First-principles data

DFT (r2SCAN) gives Ir2RuSrB2 (#65) (ISPIN = 1) a volume of 13.6 Å³/atom.
DFT (r2SCAN) gives CuYTe2 (#62) a volume of 28.4 Å³/atom.
DFT (r2SCAN) gives Ga2Zr (#65) a volume of 17.7 Å³/atom. In the lab, it shows a volume of 17.69 Å³/atom (diffraction).
hybrid DFT (HSE06) gives GaInO3 II a volume of 11.5 Å³/atom. Experimentally, it has a volume of 11.42 Å³/atom (diffraction).
DFT (r2SCAN) gives Pb3CdF8 (Pm-3m) a volume of 16.1 Å³/atom.
DFT (PBE) predicts that Cu (Fm-3m) has a volume of 11.9 Å³/atom. Measurements on Cu (Fm-3m) find a volume of 11.81 Å³/atom (diffraction).
DFT (r2SCAN) gives InPt2Y2Lu3 (#108) a volume of 24.9 Å³/atom.
DFT (PBEsol) predicts that 2H-CuScO2 (P63/mmc) has a volume of 12.5 Å³/atom. As measured, it has a volume of 12.77 Å³/atom (100 K, diffraction).
DFT (r2SCAN) predicts that YNiGeSi (Cmcm) has a volume of 16.8 Å³/atom.
r2SCAN+rVV10 predicts that InPdCl7 (#12) has a volume of 24.7 Å³/atom.
DFT (r2SCAN) gives LiSbO3 (Fddd) a volume of 11.8 Å³/atom. Measurements on LiSbO3 (Pnna) find a volume of 10.78 Å³/atom (diffraction).
DFT (r2SCAN) gives Pt3PdBa4 (#164) a volume of 30.6 Å³/atom.